{"formula": "LiAgBi2O6", "sg": "R3", "xc": "r2SCAN", "remark": "doubtful: the cell and its end members may not have kept one structure", "excess enthalpy over a mechanical mixture of R-3 AgBiO3 and R-3 LiBiO3 [meV/atom]": 11.79}
{"formula": "MnFe2O4", "sg": "I41/amd", "case": "Cr substituting for Fe, 1 in 8", "xc": "r2SCAN", "total spin moment m_s of the cell [μ_B]": 18, "largest local spin magnetic moment μ_spin [μ_B]": 4.172}
{"formula": "CuIn5S4Se4", "sg": "Cmm2, No. 35", "case": "neutral O interstitial (O(i)), 28-atom supercell", "xc": "PBE", "maximum host-atom displacement [Å]": 0.441}
{"formula": "TlCl", "sg": "Fm-3m", "xc": "PBE", "unit-cell parameter a [Å]": 6.526, "observed": "TlCl (Fm-3m): a = 6.3 Å (film)"}
{"formula": "Sr2AsF", "sg": "P4/mmm, No. 123", "case": "neutral As vacancy (VAs), biaxial ε_∥ = -3%, (001) plane in the ordered lattice's basis, cell size 32 atoms, μ_i at pure-element values", "xc": "PBEsol", "ΔE_f [eV]": 3.78}
{"formula": "copper zinc selenide CuZnSe2", "sg": "R3m, No. 160", "case": "(11-20)-oriented surface, 7.8-Å-thick slab", "xc": "r2SCAN", "vacuum work function [eV]": 5.76}
{"formula": "titanium molybdenum silicide TiMoSi2", "sg": "Pmn2_1, No. 31", "case": "(100)-oriented surface, 7.9-Å-thick slab", "xc": "r2SCAN", "average distance from each atom to its closest neighbor [Å]": 2.432, "film thickness (nucleus to nucleus) [Å]": 5.945, "closest atom–atom distance [Å]": 2.336}
{"formula": "GaAl4P3As2", "sg": "Cm, No. 8", "case": "neutral As antisite on the P site (AsP) (next to 4 Al), 30-atom supercell", "xc": "PBE", "average outward displacement of the defect's nearest neighbors [Å]": 0.066, "maximum host-atom displacement [Å]": 0.071}
{"formula": "yttrium aluminum silicide Y2AlSi2", "sg": "Immm, No. 71", "case": "(100)-oriented surface, 10.2-Å-thick slab", "xc": "r2SCAN", "E_surf [J m⁻²]": 1.49}
{"formula": "zinc-blende SiGe", "case": "(110)-oriented surface, 17.7 Å thick hydrogen-passivated film", "xc": "HSE06@PBE", "electron affinity (EA) [eV]": 3.34}
{"formula": "orthorhombic CsPbBr3", "sg": "Pnma", "xc": "PBE", "remark": "doubtful: it includes the strain energy of another functional's geometry", "enthalpy of formation [eV per atom]": -1.40}
{"formula": "Cs2Ga2Br3Cl3", "sg": "Fmm2, No. 42", "xc": "r2SCAN", "calculated E_g (direct) [eV]": 1.793}
{"formula": "magnesium oxide MgO", "case": "(110)-oriented surface, 16.5-Å-thick slab", "xc": "PBEsol", "remark": "doubtful: it includes the strain energy of another functional's geometry", "E_surf [J m⁻²]": 2.53, "observed": "MgO (Fm-3m): mean surface energy = 1 J/m² (298 K, in vacuum or inert gas)"}
{"formula": "MoSSe", "sg": "Pnma, No. 62", "case": "atomically thin sheet, number of layers: 2", "xc": "CHGNet 0.3.0+D3(BJ) (machine-learned potential)", "cleaving energy [J m⁻²]": 0.52}
{"formula": "SnGeSi2O8", "sg": "Cmm2, No. 35", "case": "neutral Si vacancy (VSi) (site 2 of 2), 24-atom supercell", "xc": "r2SCAN", "total spin moment m_s of the cell [μ_B]": 4, "largest local spin magnetic moment μ_spin [μ_B]": 0.544}
{"formula": "1T-PtSe2", "case": "atomically thin sheet, 1-layer slab", "xc": "PBE", "calculated E_g (direct) [eV]": 1.633}